Calculated properties

HSE06@PBE run on wurtzite tin carbide in P63mc, No. 186 finished: calculated bandgap energy = 1.8 eV
DFT-PBEsol run on rock-salt lead(II) selenide, (110) face, 4.4 Å film finished: valence band maximum below the vacuum level = 4.8 eV
MACE-MPA-0 (machine-learned potential) run on ordered Hf0.5Zr0.5O2 in Pmmn, No. 59, (100) face, 7.1 Å film finished: surface formation energy = 0.9 J m⁻²
DFT-r2SCAN run on Fe2O3 in R-3c, (10-11) surface, 5.8 Å film finished: net magnetic moment μ = 1.3 μB/atom
PET-MAD-S 1.6 (machine-learned potential) run on NbWMo2S8 in P3m1, No. 156, neutral W-on-Mo antisite defect (site 2 of 2), 36-atom cell, from the pure elements (remark: doubtful: it includes the strain energy of another functional's geometry) finished: energy of formation = 0.2 eV
DFT-r2SCAN run on NbMo2TiN4 in P2/m, No. 10 finished: N(E) within ~0.4 eV of E_F = 0.319 states/eV per atom
DFT-r2SCAN run on ordered Ta0.75Nb0.25C in P-6m2, No. 187, neutral Ta monovacancy (site 2 of 2), 32-atom cell, from the pure elements finished: energy of formation = 4.0 eV
DFT-r2SCAN run on monoclinic KO3Cl in P21/m, (010) surface, 14.0 Å film finished: electron affinity χ = 1.3 eV
DFT-PBE run on Mg2SnP2 in P-4m2, No. 115 finished: N(E) within ~0.4 eV of E_F = 0.432 states/eV per atom, highest zone-center phonon frequency of the computed cell = 259.9 cm⁻¹
DFT-PBEsol run on ordered Ge0.5SiSn0.5C in Imm2, No. 44, (100) face, 6.2 Å film finished: N(E) within ~0.2 eV of E_F = 0.276 states/eV per atom
PW91 run on yttrium niobate (YNbO4) in P2/c, No. 13 (remark: doubtful: it includes the strain energy of another functional's geometry) finished: formation energy from the elements = -3.3 eV atom⁻¹
PBE+D3(BJ) run on Ta2MoReS8 in Cm, No. 8 finished: average volume per atom = 18 Å3/atom
DFT-r2SCAN run on MgCu2-type ZrFe2, Pt substitutional on Fe, 1 in 16 finished: N(E) within ~0.4 eV of E_F = 0.652 states/eV per atom, spin polarization near the Fermi level = -13.45 %, total spin magnetic moment of the cell = 25.71 μ_B, largest atomic spin magnetic moment = 2.304 μ_B
DFT-PBE run on ordered TiSi0.5Sn0.5 in Pmn21, No. 31, (100) face, 3.8 Å film finished: surface formation energy = 1.3 J m⁻²
DFT-PBE run on ordered Ga0.6Al0.4P0.2Sb0.2As0.6 in Cm, No. 8 finished: formation energy from the elements = -0.3 eV atom⁻¹
DFT-PBE run on ordered Hf1.75Ti0.25CN in Pmm2, No. 25 finished: N(E) within ~0.4 eV of E_F = 0.193 states/eV per atom
HSE06@PBE run on antimony(III) sulfide (Sb2S3) in R-3m, No. 166, two-dimensional structure, 1 layer finished: valence band maximum below the vacuum level = 6.0 eV
DFT (LDA) run on epsilon-indium monoselenide, two-dimensional structure, 1 layer finished: formation energy from the elements = -0.5 eV atom⁻¹
PBE+D3(BJ) run on ordered W0.5Mo0.5Se2 in C2/m, No. 12, two-dimensional structure, 2 layers finished: valence band maximum below the vacuum level = 5.0 eV
DFT-PBEsol run on ordered Ba0.5Sr0.5Cd2P2 in C2/m, No. 12 finished: compression modulus = 59 GPa
DFT-PBE run on ordered In0.5Al0.5N in P3m1, No. 156, C substitutional on N (site 4 of 6), 1 in 18 (remark: doubtful: the moment doesn't fit the electron count, so bands are partly filled on this k-mesh) finished: total spin magnetic moment of the cell = 0.750 μ_B, largest atomic spin magnetic moment = 0.183 μ_B
DFT-PBEsol run on face-centered cubic gold finished: average volume per atom = 17 Å3/atom [experiment: volume = 16.96 Å³/atom (diffraction)]
revPBE+D3(BJ) run on CaCdF4 in P4/mmm, No. 123, (101) face, 6.4 Å film finished: electron affinity χ = 3.6 eV
DFT-r2SCAN run on ordered MoSeS0.5Te0.5, two-dimensional structure finished: mean distance to the closest neighbouring atom = 2.505 Å, thickness excluding van der Waals radii = 3.880 Å, lattice parameter along the a axis = 3.344 Å, cell length b = 11.52 Å, mean interatomic distance between sulfur and its 3 nearest neighbouring atoms = 2.410 Å, mean interatomic distance between selenium and its 3 nearest neighbouring atoms = 2.537 Å